DFT results

CuSbI (R-3m) by DFT-HSE06 -> calculated band gap 1.55 eV
cubic Sr2GaNbO6 (Fm-3m) by PBE0 (remark: without LO-TO splitting) -> highest optical phonon frequency at Γ 868 cm-1
tetragonal MgNiO2 (P4/mmm), temperature: 300, grain: 20 by Boltzmann equation in PET-OMat, on a structure that the potential relaxed and DFT didn't (remark: without scattering by spins) -> mean phonon thermal conductivity κ_ph at room temperature from the Peierls-Boltzmann equation with a learned interatomic potential 32.98 W/(m·K), highest principal lattice thermal conductivity at room temperature from the Peierls–Boltzmann equation with a machine-learned force field 34.03 W/(m·K), lattice thermal conductivity along the least conductive direction at room temperature (BTE, machine-learned potential) 30.88 W/(m·K), κ_L,max/κ_L,min at room temperature (MLIP, BTE) 1.10, mean lattice contribution to the thermal conductivity at room temperature with all elements monoisotopic (Boltzmann equation, machine-learnt potential) 34.24 W/(m·K), aa component of the lattice thermal conductivity tensor at room temperature (phonon Boltzmann equation, ML interatomic potential) 34.03 W/(m·K)
orthorhombic Y2HfN3 (Immm) by DFT-r2SCAN -> cell volume per atom 13.4 Å^3/atom
monoclinic InTi2O5 (C2/m), gap: HSE06, wavelength: 248, period: 100, width: 30, height: 150 by Meep, on r2SCAN with the gap of HSE06 -> extinction ratio of the wire grid at 248 nm 34.4 dB, transmission of the wire grid at 248 nm 44 %
schiavinatoite (NbBO4) by r2SCAN+rVV10 -> cell volume per atom 8.8 Å^3/atom [experimental value: volume 8.81 Å³/atom (diffraction)]
tetragonal Ti3Nb2Fe4CuAs5 (I-4m2) by DFT-r2SCAN -> G-modulus 90 GPa, tensile modulus 230 GPa
tetragonal HfTiTe (P4/nmm) by r2SCAN+D4 -> ρ_calc 8.39 g cm⁻³, D(E_F) 0.418 per eV per atom